1. Na2ThF6 (space group P-62m), (10-10) surface, 5.2 Å film: HSE calculated band gap 8.11 eV
2. ordered Ga₀.₅Al₀.₅As (space group C2, no. 5): GGA-PBE calculated band gap 0.93 eV
3. K₂TaNbO₆ (space group P4mm, no. 99): r²SCAN calculated band gap 2.20 eV [lab value: KTa0.5Nb0.5O3 (alloy): band gap 3.6 eV]
4. germanium(II) telluride, (112̄0) surface slab, about 10 Å thick: PBE0@PBE calculated band gap 1.46 eV
5. Li₂HfN₂(101̄1) surface (space group P3̄m1, no. 164), 10.0 Å film: PW91 calculated band gap 1.12 eV
6. Al₂NP(112̄0) surface (space group P3m1, no. 156), 8.6 Å film: LDA calculated band gap 1.03 eV
7. NbV₃Se₈ (space group C2/m, no. 12): HSE calculated band gap 0.00 eV
8. VW₂NbO₈ (space group Pmmm, no. 47): PW91 (remark: doubtful) calculated band gap 0.00 eV
9. chalcopyrite cadmium germanium diarsenide(110) surface, 6.3 Å film: HSE06+D3(BJ) calculated band gap 0.86 eV [lab value: bulk CdGeAs2 (I-42d): band gap 0.57 eV]
10. boron thiophosphate(100) surface (space group I4̄, no. 82), 10.6 Å film: PBE0@PBE calculated band gap 3.87 eV [lab value: bulk BPS4 (alloy, Ibam): band gap 3.3 eV (UV-vis-NIR spectroscopy)]
11. GaAlO₃ (space group R3̄, no. 148): GGA-PBEsol calculated band gap 3.77 eV [lab value: GaAlO3 (alloy, R-3c): band gap 6.45 eV (film, XPS energy-loss onset)]
12. MnPdGe (space group P6̄2m, no. 189): r²SCAN calculated band gap 0.00 eV
13. ordered AlAs₀.₂₅P₀.₇₅ (space group P4̄3m, no. 215): HSE calculated band gap 1.94 eV
14. zirconium dodecaboride(001) surface (space group Fm3̄m, no. 225), 7.4 Å film: GGA-PBEsol calculated band gap 0.00 eV [lab value: bulk ZrB12 (Fm-3m): band gap 0 eV (a metal, no gap)]
15. Ta₂TiC₃(001) surface (space group Immm, no. 71), 18.8 Å film: r²SCAN calculated band gap 0.00 eV
16. zinc-blende ZnSe (space group F-43m): GLLB-SC calculated band gap 2.10 eV [lab value: band gap 2.7 eV (p-type)]
17. ScAlN2, (110) film, about 8 Å thick ({100} on the underlying cubic axes), with Lu for the outermost Sc: RPBE calculated band gap 0.48 eV
18. diantimony trisulfide (space group R3̄m, no. 166): r2SCAN+D4 calculated band gap 0.35 eV [lab value: Sb2S3 (Pnma): band gap 1.62 eV]
19. ordered Rb₀.₅Na₀.₅H (space group P4/mmm, no. 123): HSE06@PBE calculated band gap 2.99 eV
20. Ta2O5 (space group Cmmm), (110) surface, 11.1 Å film: HSE06@PBE calculated band gap 4.24 eV [lab value: bulk Ta2O5 (phase not stated): band gap 4.2 eV (300 K)]
21. BPS2O2 (space group C2): GGA-PBEsol calculated band gap 2.63 eV
22. Ga3As2Sb (space group Imm2), (100) surface, 8.2 Å film: HSE06@PBE calculated band gap 1.44 eV
23. CdZrN₂(101̄0) surface (space group R3̄m, no. 166), 3.8 Å film: HSE06@PBE calculated band gap 1.02 eV
24. InGaAlP₃(010) surface (space group Imm2, no. 44), 7.9 Å film: BLYP+D3 calculated band gap 1.31 eV
25. ordered In₀.₂₅Al₀.₇₅As(010) surface (space group Cm, no. 8), 4.1 Å film: r²SCAN calculated band gap 2.28 eV
26. CuTaS3 (space group Pnma), (001) surface, 5.8 Å film: HSE calculated band gap 1.29 eV [lab value: bulk CuTaS3 (Pnma): band gap 1.24 eV (photoluminescence)]
27. BiSb3Se2Te4 (space group Cm), sheet, 2 layers: HSE calculated band gap 0.65 eV
28. ScAlGa₂S₆ (space group R3, no. 146): mBJ calculated band gap 2.26 eV
29. Ba₂ZnMoO₆(110) surface (space group Fm3̄m, no. 225), 8.7 Å film: GGA-PBEsol calculated band gap 1.55 eV
30. MoO2Br2 (space group Cc): HSE06@PBE calculated band gap 2.31 eV
31. Sn₂SiGeO₈ (space group Pm, no. 6): PBE0@PBE calculated band gap 3.68 eV
32. ilmenite-type magnesium metasilicate(112̄0) surface, 7.1 Å film: optB88-vdW calculated band gap 3.57 eV [lab value: bulk MgSiO3 (enstatite, Pbca): band gap 8.8 eV (300 K, normal-incidence specular reflectance)]